Simulation summary

[r2SCAN] In6AlAs7 in Cm, -0.8% uniaxial strain along [100]: longest In–neighbour distance in the first coordination sphere = 2.654 Å, average transverse strain = 0.270 %
[LDA] β-gallium selenide in P6_3/mmc, no. 194, pressurized to 0.5 GPa (remark: without LO-TO splitting): highest Γ-point phonon frequency = 320 cm⁻¹ [measured: GaSe (hexagonal layered (beta), P63/mmc) at ambient pressure: highest zone-centre phonon = 306.4 cm⁻¹ (single crystal, Raman scattering)]
[LDA] Ti4VCN4 in R3m, no. 160, +0.75% biaxial strain parallel to (0001): atomic volume = 9 Å³/atom
[PBE] Cu4SnAs10 in R3m, no. 160: atomic volume = 23 Å³/atom
[revPBE+D3(BJ)] ordered Ge0.5Si0.5O2 in P2_1, no. 4: harmonic mean of the directional hole effective masses = 2.774 m_0
[PET-OMat-S (machine-learned potential)] C15 ScAl2, +4.5% biaxial strain parallel to (001): atomic volume = 20 Å³/atom
[MACE-MPA-0 (machine-learned potential)] Ti3Al5 in Pmmm, no. 47, -1.5% biaxial strain parallel to (001): strain-induced change in total energy = 4.801 meV/atom, direction-averaged in-plane stress σ_ip (positive for tension) = -3.340 GPa
[PBEsol] AuCu5I6 in P3m1, no. 156: a = 4.246 Å, c-axis length = 21.21 Å, ρ = 6.397 g/cc, ⟨d_NN⟩ = 2.594 Å
[r2SCAN] Ga3AsSb2 in I-4m2, -2.4% uniaxial strain along [001]: atomic volume = 27 Å³/atom
[PBEsol] NbRe2 in P-3m1, no. 164: ρ = 16.51 g/cc, ⟨d_NN⟩ = 2.698 Å, a = 2.780 Å, c-axis length = 6.996 Å, mean distance between the rhenium site and the 12 closest atoms = 2.784 Å
[MACE-MPA-0 (machine-learned potential)] NbTeSe, 2D form: lowest optical phonon frequency at Γ (imaginary shown as negative) = 105.9 cm⁻¹
[GFN1-xTB (tight binding)] Mo6SnS8 in R-3, no. 148, uniaxial strain ∥ [0001]: +0.8%: atomic volume = 19 Å³/atom [measured: unstrained Mo6SnS8 (R-3): volume = 18.43 Å³/atom (diffraction)]
[PET-OMat-S (machine-learned potential)] Sb2S3 (antimony trisulfide) in P6_1, no. 169, pressurized to 2 GPa: atomic volume = 27 Å³/atom [measured: Sb2S3 (Pnma) at ambient pressure: volume = 24.37 Å³/atom (diffraction)]
[PBEsol] ScYAl2N4 in P2/m, no. 10, -1.5% biaxial strain parallel to (010): longest N–neighbour distance in the first coordination sphere = 2.283 Å, ε_zz (z normal to the (010) plane) = 0.904 %
[PBE] ScCuO2 in P3m1, no. 156: lowest optical phonon frequency at Γ (imaginary shown as negative) = -106.2 cm⁻¹, mean electronic dielectric constant ε_∞ = 6.202, polarization-averaged long-wavelength refractive index = 2.490
[GFN1-xTB (tight binding)] Ge3C in P3m1: bulk modulus = 95 GPa
[SevenNet-0 (machine-learned potential)] Fe2Co3Au3 in P-4m2, no. 115: atomic volume = 14 Å³/atom
[PBE+D4] InGa2AlSe4 in P3m1, no. 156, -1% biaxial strain parallel to (0001): harmonic mean of the directional hole effective masses = 0.325 m_0
[PBEsol] SnHfGe2 in R3m: ΔE_f = 0.3 eV atom⁻¹
[r2SCAN] ordered Sn0.1Si0.4Ge0.5 in Cm, no. 8, uniaxial strain ∥ [001]: -2%: strain-induced change in total energy = 4.841 meV/atom, uniaxial stress (+ tensile, − compressive) = -3.305 GPa
[r2SCAN] CoPd3Cu2Sn6 in P-3m1, no. 164, uniaxial strain ∥ [0001]: -3%: strain-induced change in total energy = 6.408 meV/atom, uniaxial stress (+ tensile, − compressive) = -4.151 GPa
[PBE] Ca6Mg17Mn6 in Fm-3m, no. 225: largest single-site spin moment (m_max) = 3.750 Bohr magnetons
[HSE06@PBE] Mg3SeTe2 in P3m1, no. 156, -1% biaxial strain parallel to (0001): calculated direct gap E_g,dir = 2.639 eV
[PBE] GaSbSeTe2 in R3m, no. 160: calculated band gap = 0.0 eV
[SevenNet-0 (machine-learned potential)] tetragonal zircon bismuth vanadate in I4_1/amd, no. 141, uniaxial strain ∥ [110]: -2.4%: strain-induced change in total energy = 1.011 meV/atom, uniaxial stress (+ tensile, − compressive) = -0.913 GPa
[SCAN] NbAs (niobium arsenide) in P-6m2, no. 187: DOS near E_F (about ±0.2 eV) = 0.177 states/eV per atom
[PBE] brownmillerite Sr2In2O5, uniaxial strain ∥ [001]: -2%: longest O–neighbour distance in the first coordination sphere = 2.141 Å, average transverse strain = 0.570 %
[PBEsol] SnSe2 (tin diselenide), 2D form, keeping the WSe2 lattice: calculated band gap = 0.0 eV
[PBEsol] Sc2Au2O3Se3 in C2, no. 5, uniaxial strain ∥ [100]: +1% (remark: doubtful: the gap is so narrow that the bands may be crossed or inverted): calculated band gap = 0.0 eV
[r2SCAN] Ca2ZrTiO6 in P4/mmm, no. 123: ΔE_f = -3.4 eV atom⁻¹
[PET-OMAD-S (machine-learned potential)] ordered In0.75Ga0.25P in P-43m, no. 215: G_Hill = 32.16 GPa, VRH Young's modulus = 83.19 GPa, stiffness matrix element C11 = 95.56 GPa, stiffness matrix element C12 = 52.90 GPa, stiffness matrix element C44 = 42.35 GPa, Voigt-Reuss-Hill Poisson ratio ν_VRH = 0.293
[PET-OMat-S (machine-learned potential)] TiWO5 in Pmn2_1, no. 31: bulk modulus = 158 GPa